1. Cd4ZnSeTe4 (I-4m2), -2.25% biaxial strain in the (001) plane: Stillinger-Weber (force field) volume 30.8 A^3/atom
2. KInRuH6 (P312): HSE06 volume 12.9 A^3/atom
3. orthorhombic Cd2ZnS3 (#36): r2SCAN volume 23.3 A^3/atom
4. tetragonal Ga4Al2P3As3 (#115), +4.5% uniaxial strain along [100]: PBEsol volume 21.9 A^3/atom
5. rhombohedral Pb3CdSe2Te2 (#166): rev-vdW-DF2 volume 31.2 A^3/atom
6. SiGeS2Se2 (Imma): SevenNet-l3i5+D3(BJ) (machine-learned potential) (remark: doubtful: it relaxed to a cell whose proportions differ from the given one's by over 8%) volume 25.1 A^3/atom
7. hexagonal KGaSn (#194): r²SCAN+D3(BJ) volume 32.0 A^3/atom
8. orthorhombic Cd2Zn3S3Se2 (#44), +1% biaxial strain in the (010) plane: r²SCAN+D3(BJ)-ATM volume 23.0 A^3/atom
9. SrCuSeF (P4/nmm): LDA volume 16.8 A^3/atom; vs experiment: volume 18.25 Å³/atom (diffraction)
10. orthorhombic MnFeInGa (#47), -1% biaxial strain in the (010) plane: PBEsol volume 14.1 A^3/atom
11. MoSi2-type Zr2Pd: PBEsol volume 19.4 A^3/atom; vs experiment: volume 19.87 Å³/atom (diffraction)
12. monoclinic Na2ThBr5Cl (#8): r²SCAN+D3(BJ)-ATM volume 32.6 A^3/atom